Compound & Symmetry & Theory & Calculated bandgap [eV] & measured \\
\hline
As$_2$K$_8$Te & Immm, orthorhombic & HSE & 1.12 & - \\
monoclinic zinc tungsten oxide & - & r2SCAN+rVV10 & 3.26 & - \\
OSb$_2$Te$_2$ & P4/nmm, tetragonal & HSE06+D3 & 0.00 & - \\
CdGa$_4$Sb$_4$Se & Imm2, orthorhombic & HSE & 0.56 & - \\
Na$_2$Se$_3$U & C2/m, monoclinic & HSE & 2.20 & - \\
β-diboron trioxide & - & DD-RSH-CAM & 12.96 & B2O3 (amorphous): optical gap = 7.2 eV \\
InSn2S4 & C2/m & r2SCAN+rVV10 & 0.00 & - \\
thortveitite-type In2Ge2O7 & C2/m & HSE & 3.88 & band gap = 4.43 eV \\
AsAuO$_4$ & C2/c, monoclinic & HSE & 3.70 & - \\
AgAlHg$_2$S$_4$ & I$\bar{4}$2m, tetragonal & an optimally tuned hybrid with spin-orbit coupling & 1.89 & - \\
Be$_3$Te$_4$Zn & P$\bar{4}$3m, cubic & HSE & 2.71 & - \\
Mg$_2$O$_6$SbSc & R3, rhombohedral & HSE & 5.71 & - \\
Ge$_2$KO$_6$Sc & C2/c, monoclinic & HSE & 5.61 & - \\
CuO$_3$Ta & C2/m, monoclinic & HSE & 2.98 & CuO3Ta (R-3c): band gap = 2.23 eV (powder, diffuse reflectance) \\
chalcopyrite N$_2$NaP & - & TASK & 5.99 & - \\
strontium diazide & Fddd, orthorhombic & DD-RSH-CAM with spin-orbit coupling & 6.87 & - \\